Calculated properties

compound  space group  system  method  remark  atomic volume [A^3/atom]  lab value
4H-SiC  P63mc  started as P63mc (form 1)  GGA-PBEsol  -  10.3  SiC (R3m): volume = 10.33 Å³/atom (diffraction)
GeSi3  Cmcm  +1.5% uniaxial strain along [001]  MACE-MPA-0 (machine-learned potential)  -  21.2  -
Mo3TlTe3  P6_3/m, #176  -2.4% strain applied along the [0001] axis  GGA-PBEsol  -  24.9  unstrained Mo3TlTe3 (P63/m): volume = 25.20 Å³/atom (diffraction)
Sb2SeTe2  C2/m, #12  -  PBE+D3(BJ)  -  29.0  Sb2SeTe2 (R-3m): volume = 30.32 Å³/atom (302 K, diffraction)
Nb3WO8  Cmmm  +1% biaxial strain in the (010) plane  r²SCAN  -  11.8  -
HfSe2  P63mc  -  PBE+D3(BJ)  -  24.6  -
cubic caesium lead chloride  -  -  MACE-MPA-0 (machine-learned potential)  -  38.1  volume = 35.22 Å³/atom (diffraction)
In4P3As  Cm, #8  +1% equibiaxial strain in (001)  r²SCAN  -  26.7  -
NaLiC2  Imm2, #44  -  GGA-PBE  -  15.4  -
Zr4Co7Ge6  Im-3m  -  GGA-PBEsol  -  13.9  -
Ti2SiGe  C2/m  -  GGA-PBEsol  -  14.9  -
WCoNi2  F-43m, #216  -  SevenNet-l3i5 (machine-learned potential)  -  12.0  -
NbSn2S3Se3  P3m1, #156  -  rev-vdW-DF2  -  23.6  -
Ti2NiCu  P2_1/m, #11  -0.75% strain applied along the [001] axis  MACE-MPA-0 (machine-learned potential)  -  14.0  -
cubic germanium(II) telluride  -  -  r²SCAN  -  26.6  volume = 27.27 Å³/atom (diffraction)
Ta6CN2  P312, #149  -1.2% strain applied along the [0001] axis  PET-OMAD-S (machine-learned potential)  -  13.2  -
Mg2TlInH6  P4/mmm  +2.4% biaxial strain in the (100) plane  GGA-PBE  -  13.4  -
cubic titanium disulphide  -  at p = 4 GPa  GGA-PBE  -  18.4  TiS2 (C2/m) at ambient pressure: volume = 39.12 Å³/atom (diffraction)
PbSnSbF  Amm2, #38  -  DFT-LDA  -  24.9  -
fluorite-type strontium dibromide  -  -  r²SCAN  -  33.9  SrBr2 (P4/n): volume = 32.22 Å³/atom (diffraction)
Ba2LaTaO6  R-3, #148  at p = 8 GPa  PET-OMAD-S (machine-learned potential)  -  15.2  -
alpha-Ti  P63/mmc  -  revPBE  -  17.8  volume = 17.66 Å³/atom (diffraction)
InGaAl2O6  Cm, #8  -  PET-OMat-S (machine-learned potential)  doubtful: it relaxed to a cell whose proportions differ from the given one's by over 8%  11.0  -
MoSSe  Cm, #8  +1% equibiaxial strain in (100)  SevenNet-l3i5+D3(BJ) (machine-learned potential)  -  19.0  -